Calculated properties

## SiO2 (silica) [P6222]
HSE06@PBE results
calculated smallest valence-to-conduction band gap at the same k-point: 7.645 eV
observed: SiO2 (P42/mnm): optical gap 8.75 eV (single crystal, 290 K, optical absorption threshold)

## Hg2Pr [P6/mmm]
DFT-r2SCAN results
remark: not the ground state
lowest zone-center optical phonon frequency (negative if imaginary): 48.61 1/cm

## ordered LuSc0.5In0.5N2 [I-4m2]
DFT-r2SCAN results
effective mass of electrons: 0.31 m_e

## IrCu [R-3m], on the lattice of CoCu
LAK results
near-Fermi-level density of states (DOS, window half-width ≈ 0.2 eV): 0.944 states/eV per atom
avg. Fermi velocity v_F: 3.914 10⁵ m/s